C5H5N3O4 (P21/c): theory against experiment

Volume
- calculated, r2SCAN+rVV10: 9.03 Å³/atom
- experiment: 9.96 Å³/atom (295 K, diffraction)